Computed values

According to MS2, pentaerythritol (C5H12O4) (pressurized to 4 GPa) has a calculated band gap of 5.83 eV.
Experiment gives Cr3Ge (Pm-3n) a band gap of 0 eV (A15, a metal, no gap). According to LAK, Cr3Ge [Pm-3n, #223] has a calculated band gap of 0.00 eV.
At the GW (G0W0@r2SCAN) level, In2TeSe [P-6m2, #187] shows a calculated band gap of 0.91 eV.
As measured, Ba2MgMoO6 (Fm-3m) has a band gap of 2.7 eV (powder, diffuse reflectance). At the MN12-SX level, Ba2MgMoO6 [Fm-3m] shows a calculated band gap of 3.63 eV.
According to r2SCAN+rVV10, RhAuSe2 [P63/mmc, #194] (under +6.75% shear between [0001] and [11-20]) has a calculated band gap of 0.35 eV.
At the r²SCAN level, SnGe4Si7 [Cm, #8] shows a calculated band gap of 0.43 eV.
At the GGA-PBEsol level, Zn2Pb2SeTe3 [Pmm2, #25] (lattice fixed to that of Pb2Cd2SeTe3) shows a calculated band gap of 0.00 eV.
At the HSE06+D3(BJ) level, C18H8N4S2 [C2/m, #12] (pressurized to 1 GPa) shows a calculated band gap of 1.43 eV.
According to HSE06, Cd8Ge [I4/mmm, #139] has a calculated band gap of 0.00 eV.
According to HISS, NiCo2Mo3Si3 [P3m1, #156] has a calculated band gap of 0.00 eV.
According to PBEsol+DMFT, NiCo5 [Cmmm, #65] (ε_[100] = +0.8%, uniaxial) has a calculated band gap of 0.00 eV.
According to GGA-PBEsol, Mn2Fe5Co [Imm2] has a calculated band gap of 0.00 eV.
According to r2SCAN+D3(BJ), Ti3S4Se2 [P3m1, #156] (lattice fixed to that of W3S4Se2) has a calculated band gap of 0.00 eV.
According to HSE06, Ba2AlNbO6 [Fm-3m] (+2% biaxial strain in the (111) plane) has a calculated band gap of 4.43 eV.
At the HISS level, C8H26In2N4 [P-1, #2] shows a calculated band gap of 4.74 eV.
When unstrained NbC0.5 (alloy, orthorhombic) is measured, the band gap is 0 eV (a metal, no gap). According to r²SCAN, Nb2C [P-3m1, #164] (under +1.2% shear between [1-100] and [11-20]) has a calculated band gap of 0.00 eV.